Calculated properties

With HSE06@PBE, we obtain for MgCdZn2O4 (Cm) a computed band-gap energy of 2.33 eV.
Calculations on Li2PdAl (F-43m) with r²SCAN yield a DOS near EF (about ±0.2 eV) of 0.350 states/eV per atom and a Fermi-surface average of vF of 9.022 10⁵ m/s.
With GGA-PBEsol, we obtain for alpha-molybdenum diboride (No. 191) ((0001) biaxial strain, ε = -1%) a DOS near EF (about ±0.2 eV) of 0.480 states/eV per atom, a Fermi-surface average of vF of 6.575 10⁵ m/s, a strain-induced change in total energy of 2.878 meV per atom and a mean biaxial stress (tension positive) of -5.207 GPa.
Calculations on lanthanum monoxide (No. 225) with RPBE yield a DOS near EF (about ±0.2 eV) of 0.417 states/eV per atom and a Fermi-surface average of vF of 8.496 10⁵ m/s.
Calculations on RuPt2Ni (P4/mmm) (-1.2% uniaxial strain along [110]) with GGA-PBEsol yield a DOS near EF (about ±0.2 eV) of 1.508 states/eV per atom, a strain-induced change in total energy of 2.704 meV per atom and an axial stress under uniaxial loading (tensile positive) of -5.331 GPa.
With GGA-PBEsol, we obtain for InYH6O6 (No. 174) an εs of 13.5.
Calculations on Ga2Zn3O6 (No. 160) ((0001) biaxial strain, ε = +2%) with MACE-MPA-0 (machine-learned potential) yield an atomic volume of 11.9 Å3/atom.
Calculations on HfNb (P21/m) with GGA-PBEsol yield a Hf-site bond length averaged over the 14 nearest neighbours of 3.144 angstrom.
With GGA-PBEsol, we obtain for NiCo2Ru2Si10 (No. 160) a formation energy per atom of -0.47 eV per atom.
Calculations on Fe2Cr2BaO7 (No. 155) with PBE+U yield a net magnetization of 0.00 μB/atom.
Experimentally, RuTa (P4/mmm) has a volume of 15.79 Å³/atom (diffraction). With GGA-PBE, we obtain for β′-RuTa an atomic volume of 16.1 Å3/atom.
Experiment gives In0.5Al0.5P (zincblende random alloy, F-43m) a smallest direct gap of 2.6 eV (film, low-temperature optical absorption). With GW (G₀W₀@PBE), we obtain for ordered In0.5Al0.5P (No. 115) (uniaxial strain ∥ [001]: -0.5%) a computed minimum vertical band gap of 2.434 eV.
Calculations on La4P2Te3 (No. 187) with GGA-PBEsol (remark: doubtful: the gap is so narrow that the bands may be crossed or inverted) yield a computed minimum vertical band gap of 0.039 eV.
Calculations on Ni3ZrGeSi3 (No. 6) with MACE-MPA-0 (machine-learned potential) yield a wavenumber of the lowest-lying optical phonon at the Brillouin zone centre (negative if imaginary) of 99.11 1/cm.
Calculations on Al2InScN4 (No. 39) with PET-OMat-S (machine-learned potential) yield a formation energy per atom of -1.08 eV per atom.
Calculations on ordered Sn0.1Si0.4Ge0.5 (No. 82) (uniaxial strain ∥ [001]: +1.6%) with r²SCAN yield a computed minimum vertical band gap of 1.356 eV.
With GGA-PBE, we obtain for BiAu2AsO8 (No. 5) (remark: doubtful) a formation energy per atom of -0.50 eV per atom.
With GGA-PBEsol, we obtain for AgIn (R-3m) (+3% biaxial strain in the (0001) plane) a DOS near EF (about ±0.2 eV) of 0.381 states/eV per atom and a mean biaxial stress (tension positive) of 2.529 GPa.
With GFN1-xTB (tight binding), we obtain for Mo2NbTaS8 (No. 44) ((010) biaxial strain, ε = +1%) an atomic volume of 17.5 Å3/atom.
Calculations on PbSrSn2O6 (P-6m2) with SevenNet-l3i5 (machine-learned potential) yield a formation energy per atom of -1.52 eV per atom.
Calculations on SnSi3O8 (Cmmm) (+1.2% uniaxial strain along [100]) with SCAN yield a strain-induced change in total energy of 1.755 meV per atom and an axial stress under uniaxial loading (tensile positive) of 5.794 GPa.
With GFN1-xTB (tight binding), we obtain for ordered Ge0.0625Si0.9375 (No. 38) ((010) biaxial strain, ε = -1.6%) an atomic volume of 21.7 Å3/atom.
Calculations on Hf2AlKO6 (No. 123) with GGA-PBEsol yield a density of 6.624 g/cm³, a mean distance to the closest neighbouring atom of 2.149 angstrom, a unit cell dimension a of 4.024 angstrom, a unit-cell edge length c of 8.034 angstrom and an Al-site bond length averaged over the 12 nearest neighbours of 2.662 angstrom.
Calculations on PbSn2Si (No. 115) with LAK yield a formation energy per atom of 0.21 eV per atom.